Simulation summary

1. Au1 Sb3 Sr2 Zn2 (P6_3/mmc), pressure: 0.5 GPa: CHGNet 0.3.0 (machine-learned potential) volume 28.1 Å³ per atom
2. GaB4P5 (R3m), -0.5% biaxial strain in the (0001) plane: PET-OMat-S (machine-learned potential) volume 13.2 Å³ per atom
3. Al4 Ni1 Pt2 Ru1 (Cmmm): SevenNet-l3i5 (machine-learned potential) volume 13.8 Å³ per atom
4. Co3 Ni4 W1 (I4/mmm): MACE-MPA-0 (machine-learned potential) volume 11.5 Å³ per atom
5. Cd1 Mg1 O6 Zn4 (P3m1): hybrid DFT (HSE06) volume 12.7 Å³ per atom
6. As2 Ti1 V1 (Pmc2_1): DFT (r2SCAN) volume 16.4 Å³ per atom
7. Ag2HfBr5I (I4mm): r²SCAN+rVV10 volume 35.1 Å³ per atom
8. In1 Na1 O2 (R-3m), -1.6% axial strain in the [1-100] direction: DFT (r2SCAN) volume 12.3 Å³ per atom
9. Ga1 Ir3 La2 Si4 (P-4m2): PET-MAD-S 1.6 (machine-learned potential) volume 17.9 Å³ per atom
10. Pt (R-3m): hybrid DFT (HSE06) volume 15.2 Å³ per atom [expt.: Pt (Fm-3m): volume 15.09 Å³/atom (diffraction)]
11. C4 Mo1 Si1 Ti2 (P3m1), biaxially strained by -2% in the (0001) plane: DFT (r2SCAN) volume 12.0 Å³ per atom
12. C8H8OS2 (P-1), biaxially strained by +0.5% in the (001) plane: HSE06+D3(BJ) volume 10.4 Å³ per atom [expt.: unstrained C8H8OS2 (P-1): volume 10.56 Å³/atom (123 K, diffraction)]
13. B1 Fe3 (I-42m), biaxially strained by -1.2% in the (100) plane: hybrid DFT (HSE06) (remark: doubtful) volume 10.3 Å³ per atom
14. Al1 Ir4 Ta3 (P4/mmm): DFT (r2SCAN) volume 15.3 Å³ per atom
15. Ag2 Nb1 Ti3 W2 (Pmm2), pressure: 3 GPa: hybrid DFT (HSE06) volume 16.5 Å³ per atom
16. Ge3 Ir1 Ni5 (Amm2): hybrid DFT (HSE06) volume 12.0 Å³ per atom